| compound | symmetry | case | measured | functional | result |
|---|---|---|---|---|---|
| K2SiO3 | Cmce | - | K2SiO3 (P21/c): volume 16.80 Å³/atom (diffraction) | DFT (r2SCAN) | mean atomic volume 15.7 Å3/atom |
| Li5Be2Mo8Si12B2N32 | C2/m | - | - | r²SCAN+rVV10 | crystallographic density D_x 4.68 g/cm^3; E_coh 5.84 eV/atom; electronic density of states at the Fermi level N(E_F) 0.039 per eV per atom |
| Ac2O2Te | P-3m1 | - | - | DD-r²SCANH with spin-orbit coupling | calculated band-gap energy 2.16 eV |
| CuScO3 | Pnma | - | - | DFT (r2SCAN) | formation energy -2.19 eV/atom |
| Nb8SnSr3O24 | C2 | - | - | DFT (r2SCAN) | formation energy -2.95 eV/atom |
| SnB4O7 | P2/c | - | - | DFT (r2SCAN) | bulk modulus K 47 GPa |
| Mn6Ge | P21/m | - | - | DFT (r2SCAN) | formation energy -0.06 eV/atom |
| Zn4Cu2Ni10N3 | I4/mmm | (100) surface plane | - | the study of adsorption in HSE06 (starting from r²SCAN's structures) | adsorption energy E_ads of N at the HSE06 level -0.56 eV; adsorption energy E_ads of O at the HSE06 level 0.56 eV; nitrogen adsorption energy minus oxygen adsorption energy with the HSE06 hybrid functional -1.12 eV |